First-principles data

half-Heusler TiPtGe (space group F-43m), Mg substituting for Ge, 1 in 8 | SCAN+rVV10 (remark: doubtful: it includes the strain energy of another functional's geometry) | ΔE_sub 2.05 eV
Au5Cu (space group P-62m), Ag on the Au site (next to 9 Au and 3 Cu), site fraction 1/30 | r2SCAN-L (remark: doubtful: it includes the strain energy of another functional's geometry) | ΔE_sub -0.09 eV
Ta2RuRhGaAl (space group Amm2) | optB88-vdW (remark: doubtful: it includes the strain energy of another functional's geometry) | E_mix (ref. Ta2Rh2GaAl and Ta2Ru2GaAl, both P-6m2) -15.03 meV/atom
CaNiSb2(100) surface (space group P4/nmm), d_slab = 6.5 Å | r2SCAN | surface energy γ 0.79 J/m^2
Ca2Cu4ZnSi3 (space group P-4m2), neutral Zn on the Cu site (site 2 of 3), 30-site supercell | N12 | DOS near EF (about ±0.4 eV) 0.387 states/eV per atom
Ca4SeTe3 (space group Cmmm), As substituting for Se, 1 in 4 | PET-MAD-S 1.6+D3(BJ) (machine-learned potential) | ΔE_sub 2.36 eV
Mg3AgCu2 (space group P4/mmm), neutral Cu vacancy, 24-site supercell | HISS | DOS near EF (about ±0.4 eV) 0.267 states/eV per atom
Ta4Cr2C3 (space group P3m1), Hf on the Ta site (site 4 of 4), site fraction 1/16 | r2SCAN | cell parameter a 3.047 Å | c-axis lattice parameter 14.05 Å | average bond length at the dopant site (3 nearest neighbors) 2.227 Å | lattice volume change on a per-atom basis 0.599 %
scheelite-type UGeO4(001) surface, d_slab = 5.5 Å | PBEsol+SOC | surface energy γ 0.97 J/m^2
ScHfCo2(110) surface (space group P4/mmm), d_slab = 4.4 Å | PBEsol | magnetic moment 0.00 μB per atom
Ag25Ge2 (space group Immm), near pair | r2SCAN (remark: doubtful) | DOS near EF (about ±0.4 eV) 0.225 states/eV per atom | binding energy Eb of the defect pair (negative for attraction) 0.054 eV
strontium stannate(11-20) surface (space group R-3c), d_slab = 5.8 Å | HISS | ionization potential (IP) 7.17 eV [measured: SrSnO3 (Pnma): ionisation energy 7.923 eV (film, 11 nm, in situ UPS)]